| Formula | Space group | Case | Method | Remark | Result | experiment |
|---|---|---|---|---|---|---|
| CePtGa3 | I-4m2, #119 | - | PBEsol | - | largest spin moment on one atom 0.434 μB | - |
| CdVO3 | Cmcm, #63 | - | WC | - | largest spin moment on one atom 0.682 μB | - |
| VHfZrNbO8 | I-4, #82 | P = 3 GPa | HSEsol | - | largest spin moment on one atom 1.848 μB | - |
| HgMnS2 | Cm, #8 | (001) plane strained biaxially by -2.4%, remaining dimensions unchanged | PBE | - | largest spin moment on one atom 4.083 μB; energy relative to the unstrained cell 10.40 meV/atom; mean in-plane stress, positive in tension -2.870 GPa | - |
| Mo3Ni | Pm-3m, #221 | in the unit cell of Fe3Ni | PBEsol | - | largest spin moment on one atom 0.000 μB | - |
| FeAlO3 | R32, #155 | P = 4 GPa | PBEsol | - | largest spin moment on one atom 3.332 μB | - |
| CoInFeO4 | Imma, #74 | - | PBE+U | - | largest spin moment on one atom 4.280 μB | - |
| FeGa2Te4 | P-42m, #111 | - | HSEsol | not the ground state | largest spin moment on one atom 3.409 μB | - |
| SrFe2P4O14 | P-1, #2 | antiferromagnetic order between adjacent (001) planes | PBE | - | largest spin moment on one atom 3.811 μB; energy relative to the ferromagnetic start -35.40 meV per Fe atom | - |
| Cd2MnO4 | Fmmm, #69 | - | HSE06 | - | largest spin moment on one atom 2.849 μB | - |
| thortveitite-type Mn2V2O7 | - | - | B3LYP | - | largest spin moment on one atom 4.429 μB | Mn2V2O7 (alpha, triclinic, P-1): ordered moment 5.19 μB (single crystal, for Mn, 4 K, single-crystal neutron diffraction refinement) |
| OsFe2Rh11C6 | Cm | - | PBE | - | largest spin moment on one atom 1.940 μB | - |